First-principles data

* Ba2Sb (space group I4/mmm): r2SCAN calculated band gap 0.00 eV
* BiAgO$_2$ (space group P2$_1$/m): r²SCAN+rVV10 calculated band gap 1.46 eV
* LiReO2F4 (space group P-421m): HSE06 calculated band gap 4.98 eV
* HfCdTlF$_7$ (space group Cmcm): r2SCAN calculated band gap 5.59 eV
* Cd$_4$CsP$_3$ (space group P4/mmm): HSE06 calculated band gap 1.20 eV
* VTaCs$_2$O$_6$ (space group P2$_1$): HSE06 calculated band gap 4.99 eV
* Bi$_2$YO$_4$Cl (space group P4/mmm): HSE06 calculated band gap 2.37 eV [measured: band gap 2.5 eV (powder, diffuse reflectance)]
* rhombohedral GaLaO$_3$ (space group R-3c): HSE06 calculated band gap 5.47 eV [measured: GaLaO3 (orthorhombic perovskite, Pnma): band gap 4.4 eV]
* TiVCo2As2 (space group P-4m2): r2SCAN calculated band gap 0.00 eV
* Mg$_4$SrBaSb$_4$ (space group P-3m1): HSE06 calculated band gap 1.39 eV
* α-NaOH (space group Cmcm): HSE06 calculated band gap 4.81 eV
* Ca$_2$CN$_2$Cl$_2$ (space group C2/m): GW (G0W0 from r²SCAN) calculated band gap 7.16 eV
* Ga$_2$BaSiTe$_6$ (space group I222): HSE06 calculated band gap 0.87 eV
* InLa$_3$B (space group Pm-3m): r²SCAN+rVV10 calculated band gap 0.00 eV
* WK$_2$O$_4$ (space group C2/m): DD-r²SCANH with spin-orbit coupling calculated band gap 8.47 eV
* monoclinic TaInO$_4$: r2SCAN calculated band gap 4.26 eV